| Crystal | Symmetry | System | Method | Remark | Result | expt. |
|---|---|---|---|---|---|---|
| Cd1 Hg1 S1 Se1 | Pmm2 | +2.4% biaxial strain in the (001) plane | r2SCAN | - | longest distance from S to its first shell of neighbours 2.599 Å; strain normal to the (001) plane -3.749 % | - |
| Co1 F4 Mg1 | Cmmm | - | SevenNet-0 (machine-learned potential) | - | shear modulus (Hill average) 28.65 GPa; Young's modulus (Hill average) 76.49 GPa | - |
| rock salt hafnium nitride | - | - | r2SCAN | - | volume 11.6 Å³/atom | volume 11.53 Å³/atom (diffraction) |
| Al2 As1 Ga4 P5 | Pmm2 | -1.5% uniaxial strain along [010] | PBEsol | - | mean electron mass 0.37 m_e | - |
| Li2 Nb1 O6 Sb1 | R-3 | -1% uniaxial strain along [11-20] | HSE06@PBE | - | calculated band gap 4.75 eV | - |
| C2 Si1 Zr1 | P3m1 | - | PW91 | doubtful: the gap is so narrow that the bands may be crossed or inverted | calculated band gap 0.10 eV | - |
| Cl1 O4 Rb1 | F-43m | - | PET-OMat-S (machine-learned potential) | - | lowest optical phonon at the zone centre (negative if imaginary) -42.71 cm⁻¹ | - |
| Ca1 O6 Pb1 Ti2 | R3m | - | PBEsol | - | lattice constant a 5.497 Å; lattice constant c 13.66 Å; density 6.120 g/cm³; mean distance to the nearest neighbour 1.989 Å; shortest distance from O to its first shell of neighbours 1.866 Å; longest distance from O to its first shell of neighbours 2.058 Å | - |
| PbFCl-type SrFCl | - | - | PBEsol | - | lowest optical phonon at the zone centre (negative if imaginary) 104.8 cm⁻¹; mean electronic relative permittivity 2.992; long-wavelength refractive index (mean over directions) 1.730; birefringence (extraordinary less ordinary index) -0.019 | electronic permittivity 2.645 (along c), refractive index 1.627 (tetragonal, at 589 nm, along c) |
| LuIn2Si | P4/mmm | - | PET-MAD-S 1.6 (machine-learned potential) | - | shear modulus (Hill average) 30.67 GPa; Young's modulus (Hill average) 79.90 GPa; elastic constant C11 116.2 GPa; elastic constant C12 50.69 GPa; elastic constant C13 45.67 GPa; elastic constant C33 94.92 GPa | - |
| Se1 Te3 Ti2 | P3m1 | on the lattice of Mo2SeTe3 | PBE+D3(BJ) | - | density of states at the Fermi level 0.818 states/eV per atom; elastic constant C11 21.82 GPa; elastic constant C12 97.91 GPa; elastic constant C13 25.80 GPa; elastic constant C33 76.66 GPa; elastic constant C44 12.58 GPa | - |
| Mo1 O12 W3 | P4/mmm | -2.4% biaxial strain in the (110) plane | r2SCAN | - | strain normal to the (110) plane 1.897 % | - |